We ran SevenNet-l3i5 (machine-learned potential) on the diplatinum silicide(010) surface [Pnma] (thickness t = 5.5 Å) and found that its surface energy is 1.41 J m-2. When the NiFe(11-20) surface [P-6m2] (thickness t = 4.9 Å) is calculated with PBEsol, the average distance from each atom to its closest neighbor is 2.392 Å, the slab thickness between the outermost nuclei is 3.619 Å and the smallest interatomic separation is 2.384 Å. When the CdHgS2(100) surface [Pmn21] (thickness t = 12.7 Å) is calculated with revTPSS, the E_vac − E_VBM is 5.73 eV. We ran r²SCAN+rVV10 on TiSnSe4 [P21/m] (remark: doubtful: the average over energy may be far from the value at the Fermi level itself, and can even change the other way) and found that its electronic density of states near the Fermi level (within about 0.4 eV) is 0.188 states/eV per atom. When a nanosheet of cadmium iodide is calculated with revTPSS, the E_vac − E_VBM is 6.54 eV. We ran PBEsol on a substitutional Cu impurity at the Ag site in Cs2YAgCl6 [Fm-3m] (1-in-4 replacement) (remark: doubtful) and found that its energy of substitution is 0.31 eV. We ran PBEsol on Cs2AgBiIBr5 [I4mm] (remark: doubtful: the cell and its end members may not have kept one structure) and found that its enthalpy of mixing ΔH_mix from the Fm-3m end members Cs2AgBiBr6 and Cs2AgBiI6 is 4.890 meV atom⁻¹. When Sr2TiPbO6 [P4mm] is calculated with revPBE (remark: doubtful: it includes the strain energy of another functional's geometry), the formation enthalpy is -2.19 eV/atom. When a (100) film of SrSnP (about 9 Å thick (on the ordered crystal's own axes), with Sb for the outermost Sn) is calculated with PBEsol, the work function is 3.68 eV. When a nanosheet of LiBiBr4 [C2/m] (thickness 1 layer) is calculated with HSE06@PBE, the conduction band minimum below the vacuum level is 4.20 eV. We ran PBEsol on a substitutional Hg impurity at the In site (site 2 of 3) in Sc2In3AlN6 [P3m1] (with 11.1% mercury) and found that its lattice parameter along the a axis is 3.191 Å, its cell parameter along the c axis is 15.57 Å, its mean dopant–neighbour distance over the 6 closest atoms is 2.413 Å and its change in average atomic volume is 0.783 %. When a neutral Te-on-Se antisite in Ga4Te3Se [P3m1] (32-atom cell, from the pure elements) is calculated with vdW-DF (remark: doubtful: it includes the strain energy of another functional's geometry), the formation energy is 0.62 eV. When LaAlNb2O8 [Cm] is calculated with vdW-DF-C09, the volume is 14.3 Å³ per atom. We ran EAM (force field) on hcp Fe [P63/mmc] and found that its volume is 12.3 Å³ per atom. When Fe (Im-3m) is measured, the volume is 11.64 Å³/atom (10 K, diffraction). When the (010) surface of Ti3MoCN [Imm2] (8.4 Å film) is calculated with PBEsol, the surface energy is 2.19 J m-2. We ran HSE06 on the Mg3ZnO4(11-20) surface [R-3m] (thickness t = 6.0 Å) and found that its theoretical E_gap is 2.94 eV. We ran LDA on GeSb2Se4 [R3m] (remark: doubtful: the gap is so narrow that the bands may be inverted) and found that its average electron effective mass is 0.17 mₑ. We ran PET-OMat-S (machine-learned potential) on CaAg [Cmcm] and found that its formation enthalpy is -0.34 eV/atom. As measured, it has a formation enthalpy of -56 kJ/mol, or -0.2902 eV/atom (alpha-TlI type, solution calorimetry). We ran PBE on a substitutional Sc impurity at the Zr site in ZrSiC2 [P63mc] (with 25% scandium) (remark: doubtful) and found that its cell spin magnetic moment is 0.394 μ_B and its largest on-site spin moment is 0.177 μ_B. We ran r2SCAN on a substitutional Al impurity at the Si site in TiGeSi [F222] (1-in-12 replacement) and found that its energy of substitution is 0.12 eV. When a neutral vacant Zn site (site 2 of 2) in CdZn2O3 [P3m1] (24-site supercell) is calculated with B3LYP (remark: doubtful: the moment doesn't fit the electron count, so bands are partly filled on this k-mesh), the theoretical largest gap near EF is 0.616 eV, the theoretical E_LUMO − E_HOMO is 0.000 eV, the cell spin magnetic moment is 1 μ_B and the largest on-site spin moment is 0.375 μ_B. We ran PBE+D3 on MgGeCSe [Pmm2] and found that its volume is 18.3 Å³ per atom. When ZnCdSn2O6 [R3] is calculated with SevenNet-0 (machine-learned potential), the S-wave velocity of the polycrystalline material is 2.259 km s⁻¹ and the Debye temperature (elastic) is 325.3 K. When the TiNiSi4(11-20) surface [R-3m] (thickness t = 3.6 Å) is calculated with PBEsol, the work function is 4.33 eV.